crystal, symmetry, system, theory, remark, result, expt.
Cu2MgGeTe4, I-42m, external pressure of 8 GPa, PBEsol, -, atomic volume 24.8 Å³/atom, -
RhKO2, P63/mmc, -, PBEsol, -, long-wavelength index of refraction (isotropic average) 2.602, -
Mg6Se5S, P-62m, -, HLE16, -, electron band mass 0.20 m_e, -
beta-Y2Si2O7, -, +0.75% (100) biaxial strain, PET-OMAD-S (machine-learned potential), -, elastic strain energy 0.803 meV per atom; mean in-plane normal stress in the tension-positive convention 1.347 GPa, -
Ga4In2Sb5P, Cm, -, HSE06, -, calculated Eg 0.24 eV, -
Rh, P63/mmc, -2% (0001) biaxial strain, HSE03, -, D(E) averaged from about 0.2 eV below to about 0.2 eV above EF 1.149 states/eV per atom, -
Ti3O, R-3c, at the lattice parameters of Zr3O, HISS, -, calculated Eg 0.00 eV, -
MoCs2OBr5, I4mm, -1.5% (001) biaxial strain, N12-SX, -, net magnetization 0.11 μB/atom, -
LaRbSSe, R3m, -, PET-OMat-S (machine-learned potential), -, G_Hill 19.82 GPa; Young's modulus (Voigt–Reuss–Hill average) 49.66 GPa; elastic stiffness constant C11 67.32 GPa; elastic stiffness constant C12 21.10 GPa; elastic stiffness constant C13 18.71 GPa; elastic stiffness constant C33 52.09 GPa, -
Rb2Zn2OSe2, C2/m, -, r²SCAN, -, static dielectric constant 9.5, -
InAuTe2, R3m, -, MACE-MPA-0 (machine-learned potential), -, lowest zone-centre optic mode frequency (negative when imaginary) 22.23 cm^-1, -
InK2F5, P4/mmm, -, r²SCAN, -, E_form -2.89 eV per atom, -
Al2Cu2NiRhNb2, P-4m2, -, SG4, -, D(E) averaged from about 0.2 eV below to about 0.2 eV above EF 0.419 states/eV per atom, -
Sc4CO, P2/m, -, optB86b-vdW, "doubtful: the cells may differ in a second way, such as a distortion that only some of them made, so their differences needn't come from the stated change", D(E) averaged from about 0.2 eV below to about 0.2 eV above EF 0.986 states/eV per atom, -
CsVOBrCl3, P1, -1% biaxial strain in the (100) plane, PBEsol, -, elastic strain energy 0.240 meV per atom; mean in-plane normal stress in the tension-positive convention -0.153 GPa, -
NbHfC2, R3m, -, r²SCAN, -, mass per unit volume 10.11 g/cc; average nearest-neighbor distance ⟨dNN⟩ 2.266 Å; cell length a 3.182 Å; unit-cell parameter c 16.59 Å; average of the 6 shortest interatomic distances from the Hf site 2.312 Å, -
AlFeMn, P4/nmm, -, r²SCAN, doubtful: it relaxed to a cell whose proportions differ from the given one's by over 8%, atomic volume 12.4 Å³/atom, -
AlPtSi, F-43m, -, SG4, -, lowest zone-centre optic mode frequency (negative when imaginary) 251.2 cm^-1, -
stannite Cu2CdSiTe4, I-42m, "+3% biaxial strain in the (110) plane, other dimensions held", evGW@r2SCAN, -, calculated lowest direct band-gap energy E_dir 0.684 eV, -
Zn3MgSi4O12, C2, -, SevenNet-0 (machine-learned potential), -, polycrystalline transverse sound velocity 3.154 km/s; Debye temperature from elastic constants 435.1 K, -
AlIn4P4As, Imm2, -, r²SCAN, -, cell length a 4.136 Å; length of lattice vector b 4.147 Å; unit-cell parameter c 29.30 Å; mass per unit volume 4.528 g/cc; average nearest-neighbor distance ⟨dNN⟩ 2.516 Å, -
CdZn3S4, Amm2, -0.8% biaxial strain in the (001) plane, Stillinger-Weber (force field), -, elastic strain energy 0.983 meV per atom; mean in-plane normal stress in the tension-positive convention -0.927 GPa, -
wurtzite BeO, -, -, PBEsol, -, calculated lowest direct band-gap energy E_dir 7.617 eV, band gap = 10.6 eV (wurtzite)
AuInSb2, P-4m2, at the lattice parameters of InGaSb2, PET-OMat-S (machine-learned potential), -, lowest zone-centre optic mode frequency (negative when imaginary) 22.93 cm^-1, -